Computed values

PbZrO3 in P4mm (keeping the PbTiO3 lattice) was studied in DFT (LDA), where its hole effective mass m_h* harmonically averaged over directions equals 0.407 m_e.

Within HSE06@PBE, ZrGeSi2O8 in C2/m (+1.6% biaxial strain in the (001) plane) is found to have a computed direct band gap of 5.037 eV.

Bi2ZrWO8 in C2 (-2.4% biaxial strain in the (010) plane) was studied in DFT-PBEsol, where its volume per atom equals 13 Å3/atom.

TaNbC2 in R-3m (+2.4% biaxial strain in the (0001) plane) was studied in DFT-PBEsol, where its N(E) within ~0.2 eV of E_F equals 0.343 states/eV per atom, its average Fermi velocity equals 7.287 10⁵ m/s, its E(ε) − E(0) equals 23.38 meV per atom and its mean in-plane normal stress in the tension-positive convention equals 13.81 GPa.

Experimentally, PbSnO3 (Fd-3m) has a band gap of 2.8 eV (powder, UV-vis diffuse reflectance). Within GW (G₀W₀@LDA), PbSnO3 in P4mm is found to have a computed band gap of 2.8 eV.

Within DFT-PBEsol, NaLiTa2O6 in Cmmm (remark: doubtful: it includes the strain energy of another functional's geometry) is found to have a formation energy per atom of -2.9 eV atom⁻¹.

Within LAK, MnFe2Pt3Ni6 in Pmm2 (+3.6% biaxial strain in the (100) plane) is found to have a magnetic moment of 1.4 μ_B/atom.

Within mBJ, LaScNb2O8 in I-4 (+3% uniaxial deformation along [001], cell otherwise fixed) is found to have an electron effective mass m* of 4.03 m_e.

Within DFT (r2SCAN), InGa4AlSb6 in Cm (-1.5% (001) biaxial strain) is found to have a volume per atom of 29 Å3/atom.

Within DFT-PBEsol, Ca2FeCoO6 in Fm-3m is found to have a formation energy per atom of -2.0 eV atom⁻¹.

Within SevenNet-l3i5 (machine-learned potential), KLaHf2Se6 in P4/mmm is found to have a volume per atom of 28 Å3/atom.

BeZnSe2 in P3m1 was studied in PET-OMat-S+D3(BJ) (machine-learned potential), where its lowest zone-centre optic mode frequency (negative when imaginary) equals 70.66 1/cm.

Experimentally, unstrained Tl3AsSe3 (R3m) has a volume of 28.50 Å³/atom (diffraction). Within DFT-PBE, Tl3AsSe3 in R3m (-1% biaxial strain in the (10-10) plane) is found to have a volume per atom of 31 Å3/atom.

Li2Ti7Cr2O19 in C2/m was studied in PBE+U, where its max. atomic spin moment m_s equals 2.220 μ_B.

Within HSE06@PBE, CuAu-ordered GaAlN2 (uniaxial [001] strain of +3%) is found to have a computed direct band gap of 3.800 eV.

AlBP2 in P1 (P1 site ordering) was studied in DFT-PBE (remark: doubtful: it includes the strain energy of another functional's geometry), where its formation energy per atom equals -0.3 eV atom⁻¹.

Sr2Co2O5 in P4/mmm was studied in LAK, where its magnetic moment equals 0.6 μ_B/atom.

In the lab, PtBi (P63/mmc) shows a volume of 22.13 Å³/atom (diffraction). Within DFT-PBEsol, NiAs-type PtBi is found to have a volume per atom of 23 Å3/atom.

Within DFT (LDA), ScSb3Se4Te2 in R3m (-0.5% biaxial strain in the (0001) plane) is found to have a computed band gap of 0.5 eV.

KScSn2O6 in Pmm2 (+1.5% (010) biaxial strain) was studied in DFT-PBE, where its electron effective mass m* equals 0.29 m_e.

Within DFT-PBE, CoNiSi4 in R-3m (+1.5% uniaxial deformation along [11-20], cell otherwise fixed) is found to have a computed band gap of 0.0 eV.

LiAuTe in Fddd was studied in HSE06@PBE, where its computed band gap equals 1.8 eV.

In experiments on ThBi2 (P4/nmm) at ambient pressure, the volume is 31.27 Å³/atom (diffraction). Within DFT-PBEsol, ThBi2 in P4/nmm (under 4 GPa) is found to have a volume per atom of 29 Å3/atom.

YSc4GaN6 in Cm was studied in SevenNet-0+D3(BJ) (machine-learned potential), where its volume per atom equals 12 Å3/atom.